* CoPdGe2 (cobalt palladium germanide) in #4: PET-OMat-S (machine-learned potential) (remark: without LO-TO splitting) maximum zone-center phonon frequency (no LO-TO splitting) 241 cm-1
* AuAg2CuIn12 intermetallic in #25: PET-MAD-S 1.6 (machine-learned potential) average volume per atom 24.3 A^3/atom
* Ba2OCl2 in #65: RPBE average volume per atom 30.1 A^3/atom
* Zn4As2Se in #187: GGA-PBEsol enthalpy of formation -0.12 eV atom⁻¹
* KMgSb in P4/nmm, -4.5% biaxial strain in the (001) plane: GGA-PBEsol (remark: doubtful: the result may have an error that comes from the set-up or the analysis) electron effective mass 0.21 m_e
* Nb3WO8 (niobium tungsten oxide) in #71: PET-OMat-S (machine-learned potential) (remark: without LO-TO splitting) maximum zone-center phonon frequency (no LO-TO splitting) 684 cm-1
* HfCo6Ge6 (hafnium cobalt germanide) in #191, under uniaxial strain of -1.6% in the [1-100] direction: SevenNet-l3i5 (machine-learned potential) average volume per atom 13.1 A^3/atom
* MnRhNiSi (manganese rhodium nickel silicide) in #216: PET-OMat-S (machine-learned potential) c11 147.1 GPa, c12 212.1 GPa, c44 65.85 GPa
* ordered In0.75Ga0.25Se in #156, under uniaxial strain of +1% in the [11-20] direction: HSE06@PBE calculated minimum direct band gap 0.911 eV
* WGeSi in C2/m: r²SCAN minimum first-shell distance around Ge 2.617 Å, maximum first-shell Ge–neighbour separation r_max 2.777 Å
* β-MnB, P = 1.5 GPa: PET-OMat-S (machine-learned potential) average volume per atom 8.3 A^3/atom; vs measured: MnB (Pnma) at ambient pressure: volume 8.58 Å³/atom (diffraction)
* Pb6HgZnS8 (lead mercury zinc sulfide) in #10: SevenNet-l3i5 (machine-learned potential) lowest zone-center optical phonon frequency (negative if imaginary) 18.40 cm-1